Calculated properties

V2O5 (No. 11) by r2SCAN+rVV10 => calculated minimum vertical gap between the valence and conduction bands 2.69 eV; vs experiment: V2O5 (Pmmn): smallest direct gap 2.3 eV (powder, diffuse reflectance)
TlAgCdSe2 (No. 10) by r2SCAN+rVV10 => mass per unit volume 7.33 g/cm³, ΔE vs. competing phases 32 meV atom⁻¹, cohesion energy 2.89 eV/atom
Sr(ClO3)2 (Fdd2) by r2SCAN+rVV10 => magnetic moment per atom 0.00 μB per atom
CaEuNH (No. 166) by r²SCAN => calculated energy band gap 0.25 eV
LuAgSe2 (No. 19) by HSE06 => calculated minimum vertical gap between the valence and conduction bands 2.08 eV
HgGeF6 (No. 148) by r2SCAN+rVV10 => magnetic moment per atom 0.00 μB per atom
Tl2MnPdCl6 (No. 155) by r2SCAN+U => volume per atom 24.7 Å³/atom
Ba2MgIrO6 (No. 225) by r²SCAN => max. atomic moment 1.10 μB, magnetic polarization J 0.00 T, E(lowest non-FM order) − E(FM) -65.5 meV per magnetic atom